First-principles data

## InAl2N3 [P63mc]
HSE06 results
theoretical band gap: 2.48 eV

## beta-CdP2
r2SCAN results
theoretical band gap: 1.66 eV
experiment: band gap 2.02 eV (single crystal, 293 K)

## Y3Ni7B2 [P63/mmc]
r2SCAN results
theoretical band gap: 0.00 eV

## Ba2La2O5 [Pnma]
HSE06 results
theoretical band gap: 3.92 eV

## TmFe2B2 (001) [I4/mmm]
r2SCAN results
surface energy per unit area: 2.37 J/m²

## Ca3UO6 [R-3]
r2SCAN (on a learned potential's structures, which DFT didn't relax again where its forces were small, with any size correction from that potential's own relaxations) results
migration energy Em of Cu_i along the easiest route: 0.766 eV

## Co2MnGe [P4/mmm], (101) surface
r2SCAN results
WF: 4.53 eV

## BaVO3 [P1]
r2SCAN+U results
atomic volume: 13.0 Å^3/atom

## Al3BN4 (10-1) [Cm]
r2SCAN results
surface energy per unit area: 2.03 J/m²

## Sc4ZrN5 [I4/m]
r2SCAN results
atomic volume: 11.5 Å^3/atom

## Sr2Zn5Ga3 [P-4m2]
r2SCAN results
B0: 58 GPa

## ordered Hf0.5Ti0.5C [R-3m]
PBEsol results
ΔEf: -0.91 eV per atom

## Er2GaS (101) [Cmcm]
r2SCAN results
r2SCAN molecular adsorption energy of CH4: -0.19 eV

## La4Te3S [R-3m]
r2SCAN results
ρ: 6.31 g/cm3
decomposition energy (negative if stable): 16 meV per atom
atomisation energy per atom: 5.16 eV per atom
DOS(EF): 0.56 per eV per atom

## Ca3Zn2P4 [C2/m]
r2SCAN results
Wulff shape elongation: 1.11
flatness of the Wulff construction: 1.114
surface area fraction of the dominant form on the equilibrium crystal shape: 22 %
average surface energy of the equilibrium crystal shape: 0.78 J/m²
E_form (5 nm NP): -0.887 eV per atom
particle sphericity from the Wulff construction: 0.92

## Ta3S4 [P-3m1]
r2SCAN results
shear modulus: 31 GPa
Young's modulus E: 79 GPa

## Ti2SnN (20-21) [P63/mmc]
r2SCAN results
surface energy per unit area: 1.37 J/m²

## ScMn2Al5 (001) [I4/mmm]
r2SCAN results
surface energy per unit area: 1.53 J/m²

## Li2CaO2 (10-11) [P-3m1]
r2SCAN results
surface energy per unit area: 0.69 J/m²

## Sm2CoGa8 (001) [P4/mmm]
r2SCAN results
r2SCAN molecular adsorption energy of CH4: -0.15 eV

## Hg(C5H3N6)2·2H2O [P21/c]
r2SCAN+rVV10 results
shear modulus: 6 GPa
Young's modulus E: 17 GPa

## LaPd2Ge (100) [Pnma]
r2SCAN results
WF: 2.66 eV

## Bi2Ge3O9 [P63/m]
HSEsol results
theoretical smallest direct gap: 4.56 eV
ρ: 6.29 g/cm3
decomposition energy (negative if stable): 28 meV per atom

## CaSnSe2 [I41/amd]
r2SCAN+rVV10 results
atomic volume: 26.6 Å^3/atom